Ba2SrMg2As4 (space group C2/m)
functional: DFT-r2SCAN
calculated band gap: 0.15 eV

Ga2Se2Te (space group I41md)
functional: DFT-PBEsol
volume: 28.3 Å³ per atom
lab value: volume 28.26 Å³/atom (diffraction)